Simulation summary

Compound & Space group & System & Method & Remark & Result & experiment \\
\hline
PbMoF$_6$ & P312, No. 149 & -1.5% uniaxial deformation along [0001] & LAK & - & maximum atom-resolved spin moment 1.702 Bohr magnetons & - \\
MnBAsO & Pmc2$_1$, No. 26 & - & DFT (LDA) & - & maximum atom-resolved spin moment 3.488 Bohr magnetons & - \\
La$_2$RuAlO$_6$ & R-3, No. 148 & - & DFT-HSE06 & - & maximum atom-resolved spin moment 0.832 Bohr magnetons & - \\
MnS & P4$_2$/mnm, No. 136 & lattice parameters set to CdS values & PBEsol+SOC & - & maximum atom-resolved spin moment 4.415 Bohr magnetons; maximum magnitude of the site-projected orbital moment 0.002 Bohr magnetons & unstrained MnS (α, Fm-3m): ordered moment = 5 μB (for Mn, low temperature, neutron diffraction) \\
Cu2Ti3O8 & C2/m & - & TASK & - & maximum atom-resolved spin moment 0.659 Bohr magnetons & - \\
SrCoPdO6 & P-31m & - & BEEF-vdW & - & maximum atom-resolved spin moment 1.118 Bohr magnetons & - \\
Ba$_2$CrNbO$_6$ & Fm-3m, No. 225 & -0.8% uniaxial deformation along [111] & DFT-PBEsol & not the ground state & maximum atom-resolved spin moment 2.623 Bohr magnetons; MCA energy (positive for easy-axis anisotropy) 0.002 meV per atom; uniaxial magnetocrystalline anisotropy constant K$_u$ (positive for easy axis) 0.019 MJ/m³; orbital magnetic moment μ$_L$ of the most magnetic species -0.037 Bohr magnetons; strain energy 0.751 meV per atom; uniaxial stress (+ tensile, − compressive) -2.174 GPa & - \\
TaNi7 & Fm-3m & - & PBEsol+SOC & doubtful & maximum atom-resolved spin moment 0.243 Bohr magnetons & - \\
Sr2CaCoS6 & P21/c & spins ferromagnetic & DFT-r2SCAN & - & maximum atom-resolved spin moment 1.095 Bohr magnetons & - \\
RbAgRuCl$_6$ & P312, No. 149 & - & DFT-HSE06 & doubtful: the run may have ended in a false, metastable or unconverged electronic or spin state & maximum atom-resolved spin moment 1.325 Bohr magnetons & - \\
VSn$_2$PtSe$_8$ & P3m1, No. 156 & -0.8% uniaxial deformation along [0001] & DFT-HSE06 & - & maximum atom-resolved spin moment 1.565 Bohr magnetons & - \\
CuMnO$_2$ & P-1, No. 2 & (001) plane strained biaxially by +2%, remaining dimensions unchanged & DFT-PBEsol & - & maximum atom-resolved spin moment 3.520 Bohr magnetons; strain energy 5.870 meV per atom; avg. in-plane stress (+ = tension) 4.411 GPa & unstrained CuMnO2 (triclinic low-temperature crednerite (C-1 setting), P-1): ordered moment = 3.03 μB (for Mn, 4 K, neutron powder diffraction) \\